{"compound": "Mo5Ge3", "space_group": "I4/mcm", "system": "at 4 GPa", "method": "PET-OMat-S (machine-learned potential)", "volume per atom [A^3/atom]": 15.0}
{"compound": "Cs2MnF2I4", "space_group": "I4/mmm", "method": "BEEF-vdW", "volume per atom [A^3/atom]": 41.3}
{"compound": "monoclinic SiGe5N8", "space_group": "No. 6", "method": "DFT-PBEsol", "volume per atom [A^3/atom]": 12.2}
{"compound": "hexagonal HgTe", "space_group": "No. 194", "method": "hybrid DFT (HSE06)", "remark": "doubtful: it relaxed to a cell whose proportions differ from the given one's by over 8%", "volume per atom [A^3/atom]": 36.6, "experiment": "HgTe (F-43m): volume 33.70 Å³/atom (diffraction)"}
{"compound": "rhombohedral Sr3Bi2S4Te2", "space_group": "No. 166", "method": "optB88-vdW", "volume per atom [A^3/atom]": 29.8}
{"compound": "orthorhombic MnZr3O", "space_group": "No. 63", "method": "DFT-PBEsol", "volume per atom [A^3/atom]": 15.7}
{"compound": "monoclinic Ge3Si", "space_group": "No. 11", "system": "-2% biaxial strain in the (001) plane", "method": "DFT-PBEsol", "volume per atom [A^3/atom]": 21.5}
{"compound": "tetragonal GdTe2", "space_group": "No. 129", "system": "+2% uniaxial strain along [001]", "method": "DFT-PBEsol", "volume per atom [A^3/atom]": 28.7}
{"compound": "trigonal TiMo2Si3C6", "space_group": "No. 156", "method": "MACE-MPA-0 (machine-learned potential)", "volume per atom [A^3/atom]": 11.7}
{"compound": "tetragonal YBa2Ag3O6", "space_group": "No. 123", "method": "DFT (r2SCAN)", "volume per atom [A^3/atom]": 17.0}
{"compound": "rhombohedral CsInI3", "space_group": "No. 148", "system": "+0.75% biaxial strain in the (0001) plane", "method": "DFT (r2SCAN)", "volume per atom [A^3/atom]": 46.0}
{"compound": "rhombohedral InAl3AsSb3", "space_group": "No. 160", "method": "SevenNet-l3i5 (machine-learned potential)", "volume per atom [A^3/atom]": 30.2}
{"compound": "cubic ZnNi3S4", "space_group": "No. 215", "method": "PET-OMat-S (machine-learned potential)", "volume per atom [A^3/atom]": 16.6}
{"compound": "triclinic Rh2AlInO8", "space_group": "No. 2", "method": "DFT (r2SCAN)", "volume per atom [A^3/atom]": 10.7}
{"compound": "Sc3InAl2N6", "space_group": "Amm2", "system": "+1.2% uniaxial strain along [010]", "method": "DFT-PBEsol", "volume per atom [A^3/atom]": 10.6}
{"compound": "Co5Ni2Si2Ge2", "space_group": "P3m1", "method": "MACE-MPA-0 (machine-learned potential)", "volume per atom [A^3/atom]": 11.8}
{"compound": "hexagonal TiC", "space_group": "No. 194", "system": "at 8 GPa", "method": "DFT (r2SCAN)", "volume per atom [A^3/atom]": 10.4, "experiment": "TiC (Fm-3m) at ambient pressure: volume 10.13 Å³/atom (diffraction)"}
{"compound": "tetragonal BaLaRu2O6", "space_group": "No. 123", "method": "PET-OMat-S (machine-learned potential)", "volume per atom [A^3/atom]": 13.0}
{"compound": "tetragonal AuIn3P2Te2", "space_group": "No. 115", "method": "PBEsol+D3(BJ)", "volume per atom [A^3/atom]": 28.0}
{"compound": "orthorhombic Cr2Se2ClI", "space_group": "No. 25", "method": "rev-vdW-DF2", "volume per atom [A^3/atom]": 24.1}
{"compound": "monoclinic Sn7S5Se2", "space_group": "No. 12", "method": "MACE-MPA-0 (machine-learned potential)", "volume per atom [A^3/atom]": 25.9}
{"compound": "orthorhombic Rh2NiCuAl6", "space_group": "No. 38", "method": "DFT (r2SCAN)", "volume per atom [A^3/atom]": 13.4}
{"compound": "Mg2Sc6O", "space_group": "Fm-3m", "system": "-4.5% biaxial strain in the (110) plane", "method": "DFT-PBEsol", "volume per atom [A^3/atom]": 19.0}
{"compound": "trigonal TiV3In2Ge2", "space_group": "No. 156", "method": "BEEF-vdW", "volume per atom [A^3/atom]": 18.2}